crystal; space group; case; measured; method; remark; result
TiNbC; I41md; -; -; SevenNet-l3i5 (machine-learned potential); -; "shear modulus (Hill average) 58.76 GPa; Young's modulus (Hill average) 153.4 GPa; elastic constant C11 214.4 GPa; elastic constant C12 75.49 GPa; elastic constant C13 101.4 GPa; elastic constant C33 194.2 GPa"
Zn2TiO4; Fd-3m; -; optical gap = 3.44 eV (cubic inverse spinel, direct Tauc plot, phase assigned within multiphase powder, diffuse reflectance Tauc plot); DFT-LDA; -; calculated band gap 3.33 eV
VCrB2; Amm2; -; -; DFT (r2SCAN); without LO-TO splitting; top optical phonon 808 cm-1
Pb3MgS2Se2; R-3m; -; -; TASK; -; mean electron mass 0.30 m_e
Cd2SeTe; P3m1; -; -; DFT (r2SCAN); -; volume 32.0 Å³/atom
Mg2CuAlSe4; I-42m; -3% isotropic strain within the (100) plane; -; hybrid DFT (HSE06); -; "calculated smallest direct gap 2.773 eV; energy relative to the unstrained cell 8.760 meV/atom; mean in-plane stress, positive in tension -1.980 GPa"
Pb2PtS6; C2/m; -; -; rev-vdW-DF2; -; volume 21.4 Å³/atom
SrMgAsH; P3m1; -; -; DFT (r2SCAN); -; energy of formation -0.95 eV/atom
In2AlPSb2; I-4m2; -; -; DFT (PBEsol); -; elastic Debye temperature 247.3 K
Ga2SeTe2; Cc; -; Ga2SeTe2 (defect zincblende, vacancies without long-range order, F-43m): band gap = 1.27 eV (optical transmission and reflectance); DD-RSH-CAM; -; calculated band gap 2.24 eV
ScZn2; Fd-3m; -; -; PET-MAD-S 1.6 (machine-learned potential); -; volume 16.4 Å³/atom
HfNbCSn; P-6m2; -; -; DFT (r2SCAN); -; volume 16.5 Å³/atom
ScHBrI; R3m; -; -; HSE06+D3(BJ); -; energy of formation -1.55 eV/atom
Cd3Te2Se; Cmc2_1; -; -; DFT (PBEsol); -; "highest zone-centre vibration of the computed cell 179.9 cm⁻¹; energy of mixing from CdSe and CdTe in the P63mc structure 4.863 meV/atom"
FeCo2Pt; P4/mmm; -; -; r²SCAN+SOC; -; "density of states within about 0.2 eV of the Fermi level 0.742 states/eV per atom; largest spin moment on one atom 3.126 μB; largest orbital moment on one atom, in size 0.074 μB"
Cr2Ir5Au; I4/mmm; -; -; WC; doubtful: it includes the strain energy of another functional's geometry; energy of mixing from CrIr3 and CrAu3 in the Pm-3m structure 158.7 meV/atom
Ni4MgSb; C2/m; in the unit cell of Ni4ZnSb; -; SOGGA; -; density of states within about 0.2 eV of the Fermi level 0.643 states/eV per atom
Sn2GeSi5; P3m1; -; -; DFT (r2SCAN); -; "lowest optical phonon at the zone centre (negative if imaginary) 49.57 cm⁻¹; mean lattice thermal conductivity at 300 K 41.11 W/(m K); lattice thermal conductivity across the c axis at 300 K 47.96 W/(m K); lattice thermal conductivity along the c axis at 300 K 27.41 W/(m K); mean lattice thermal conductivity at 300 K with a single isotope of each element 46.53 W/(m K)"
GaAl3N3As; Cm; -; -; r²SCAN+SOC; -; density of states within about 0.2 eV of the Fermi level 0.071 states/eV per atom
Y2AgAl7; P-4m2; -; -; rev-vdW-DF2; -; volume 19.6 Å³/atom
InAlB2N4; Pm; uniaxial strain ε = -2.25% along [001]; -; PBEsol on HSE06 bands+SOC; -; "electron mobility at 300 K (mean over directions) 136.3 cm²/(V s); electron mobility at 300 K (along the stress) 169.2 cm²/(V s); electron mobility at 300 K (across the stress, on average) 119.8 cm²/(V s)"
Cs3HF2; P-3m1; -; -; DFT (PBEsol); doubtful; hole mass (harmonic mean over directions) 7.585 m_e
Rb3BAs2; C2/c; at 4.5 GPa; -; PBEsol0; -; calculated band gap 2.99 eV
In2Ga2N3As; Pmm2; ε_biax = +3.6% in the (010) plane, all other strains zero; -; DFT (PBEsol); -; calculated band gap 0.00 eV